Simulation summary

Formula, Symmetry, Functional, Result, observed
fluorite-type radium fluoride, -, HSE, theoretical E_g^dir 8.08 eV, -
PbV2O6, P-31m, r²SCAN, ρ_calc 5.91 g/cm^3; ΔE vs. competing phases 67 meV per atom; cohesive energy per atom 5.48 eV per atom, PbV2O6 (Pnma): density = 5.88 g/cm³
tetragonal Na2AgCd5, #139, GGA-PBEsol, superconducting coherence length in the clean limit 2370 nm; λ × mean-squared phonon energy 38 meV²; intrinsic London penetration depth 32 nm; logarithmically averaged phonon energy ħω_log 7.2 meV, -
cubic Ca2AgGa, #225, GGA-PBEsol, logarithmically averaged phonon energy ħω_log 8.6 meV; intrinsic London penetration depth 43 nm; superconducting coherence length in the clean limit 1927 nm; λ × mean-squared phonon energy 65 meV², -
cubic Ni2GeO4 (nickel germanate), #227, r²SCAN+U, closest approach in energy of the top valence band to the next lower band around the VBM 0.03 eV; smallest principal effective mass of holes 2.88 m₀; m_h* along the heaviest direction 2.88 m₀; splitting between the top two valence bands at the VBM 0.09 eV; energy of the lowest opposite-spin conduction state above the conduction band minimum 0.00 eV; splitting between the spin-up and spin-down valence band maxima 0.00 eV, -
hexagonal RbBaScH6, #174, r²SCAN+rVV10, pressure coefficient of the mean refractive index 8.09 10⁻³ per GPa; max. stress optical coefficient (SOC) 15.5 per TPa; maximum M_2 (longitudinal acoustic mode) 3.82 10⁻¹⁵ s³/kg; maximum Brillouin figure of merit n⁷p²/(ρv) 153 10⁻⁹ m² s/kg, -
ScAuGe, P-6m2, r²SCAN, ρ_calc 9.35 g/cm^3; ΔE vs. competing phases 17 meV per atom; cohesive energy per atom 4.55 eV per atom; N(E_F) 0.13 per eV per atom, -
Mg2NiPd, Fm-3m, GGA-PBEsol, enthalpy of formation -0.38 eV per atom, -
LiCu3Se2, C2/m, r²SCAN+rVV10, net spin moment 0.00 Bohr magnetons per atom, -
rhombohedral BaMgTe2, #166, r²SCAN+rVV10, m_h* along the heaviest direction 0.73 m₀; splitting between the top two valence bands at the VBM 0.32 eV; minimum interband spacing to the next-higher band over near-edge electron states 0.74 eV; closest approach in energy of the top valence band to the next lower band around the VBM 0.23 eV, -
tetragonal NaAuS2, #127, r²SCAN, theoretical E_g 0.93 eV, -
2H-CuFeO2, P63/mmc, r²SCAN+U, net spin moment 0.00 Bohr magnetons per atom, "CuFeO2 (delafossite, rhombohedral, R-3m): saturation moment per atom = 1.25 μB (powder, in a saturating field, 8 K, pulsed-field magnetization)"